Computed values

When rhombohedral MoN4Ti2Zr (R3m, #160) (at 4.5 gigapascals) is calculated with DFT (PBE), the N(E) within ~0.2 eV of E_F is 0.454 states/eV per atom.
When alpha-quartz-type carbon dioxide (at 2.5 gigapascals) is calculated with DFT (PBEsol), the volumetric strain is -1.264 %.
Experimentally, unstrained Bi2Ge3Te6 (R3m) has a volume of 28.37 Å³/atom (diffraction). When rhombohedral Bi2Ge3Te6 (R3m, #160) ((0001) biaxial strain, ε = -0.5%) is calculated with DFT-LDA, the cell volume per atom is 29.0 Å³/atom.
When trigonal MoSe2TaTe2 (P3m1, #156) is calculated with r²SCAN+D3(BJ), the cell volume per atom is 23.8 Å³/atom.
We ran DFT-LDA on orthorhombic AlInPSb (Pmm2, #25) (in the unit cell of InGaPSb) and found that its computed bandgap is 0.28 eV.
When orthorhombic FeO8Sr4W (Cmmm, #65) is calculated with PBE+U, the formation energy from the elements is -2.77 eV per atom.
When SnWTe4 (P-6m2) is calculated with optB88-vdW (remark: doubtful: the k-mesh, or the interpolation on it, may be too coarse), the N(E) within ~0.2 eV of E_F is 0.388 states/eV per atom.
We ran DFT (PBE) on tetragonal AgCsO (I4/mmm, #139) ((001)-plane biaxial strain: +2%, cell clamped out of plane) and found that its average nearest-neighbor distance ⟨d_NN⟩ is 2.424 Å, its d_min(O–first shell) is 2.079 Å and its longest O bond length in the first coordination shell is 2.079 Å.